First-principles data

Calculations on InGaAlSb₃ in P3m1, trigonal with r2SCAN+D3(BJ) yield a lowest ω_opt(Γ) (< 0 if imaginary) of 26.08 cm^-1.
Calculations on TiSiC₂ in R3m, rhombohedral with r2SCAN meta-GGA yield an average volume per atom of 12 A^3/atom.
Calculations on CdHg5S6 in C2 with PET-OMat-S (machine-learned potential) yield an average volume per atom of 26 A^3/atom.
With HSEsol, we obtain for Sn4S5Se3 in Cm a calculated direct band gap of 1.306 eV. In the lab, SnS1.25Se0.75 (alloy, P-3m1) shows an optical gap of 1.71 eV (300 K, piezoreflectance).
Calculations on RuCoSi in Pm, monoclinic with DFT (PBEsol) yield a formation energy of -0.5 eV atom⁻¹.
With PET-OMat-S (machine-learned potential), we obtain for Ge2SnN4 in Pm (remark: without LO-TO splitting) a maximum zone-center phonon frequency (no LO-TO splitting) of 842 cm^-1.
With DFT (PBE), we obtain for InAlO₃ in R3̄, rhombohedral (same cell size and shape as GaAlO₃) a mean nearest-neighbour (NN) spacing of 1.863 Å and an In-site bond length averaged over the 6 nearest neighbours of 2.122 Å.
With PET-OMAD-S (machine-learned potential), we obtain for PtPd in I4₁/amd, tetragonal an average volume per atom of 15 A^3/atom.